Calculated properties

DSH gives Br2 Pt1 Te1 (No. 11) (fixed PtTeCl2 cell) a calculated band gap of 1.61 eV.
DFT-HSE06 gives Ba3Ti2O7 (Fmm2) a calculated band gap of 3.70 eV.
LAK predicts that CdHgSe2 (P3m1) (2 + 2 superlattice) has a calculated band gap of 0.28 eV.
GW (G0W0 from HSE06) predicts that Cd1 S2 Zn1 (No. 186) has a calculated band gap of 2.90 eV.
DFT-HSE06 predicts that O3 Rb2 Te1 (No. 150) (+0.75% equibiaxial strain in (0001)) has a calculated band gap of 4.78 eV.
WC predicts that Ga2 Te5 (No. 87) (+2.4% equibiaxial strain in (001)) has a calculated band gap of 0.86 eV. As measured, Ga2 Te5 (I4/m) has a smallest direct gap of 1.36 eV (film, optical absorption corrected for scattering).
PBEsol+D3(BJ) gives Al5AsSb4 (Imm2) (at 1 GPa) a calculated band gap of 0.90 eV.
DFT-HSE06 predicts that Pb4 S1 Te3 (No. 12) has a calculated band gap of 1.12 eV.
DSH predicts that Br1 Cd3 I2 P1 (No. 6) (fixed Cd3PClI2 cell) has a calculated band gap of 2.87 eV.
HSE12 gives Al3 As1 Ga1 P3 (No. 25) a calculated band gap of 2.31 eV.
B3LYP predicts that Bi1 O8 Sb3 (No. 5) (+3% equibiaxial strain in (001)) has a calculated band gap of 3.94 eV.
MS1 predicts that Hg1 Mo1 N2 (No. 186) has a calculated band gap of 0.00 eV.
TPSSh gives Hf1 Nb2 O7 (No. 205) (under 2 GPa) a calculated band gap of 4.83 eV.
DFT-HSE06 predicts that Se1 Si2 Te1 Zr2 (No. 99) (+2% equibiaxial strain in (110)) has a calculated band gap of 0.00 eV.
DFT-HSE06 predicts that CsClF6 (R-3) (-1.6% biaxial strain in the (0001) plane) has a calculated band gap of 4.58 eV.
r²SCANh gives Ca4 O7 Se1 Sn2 (No. 6) a calculated band gap of 1.44 eV.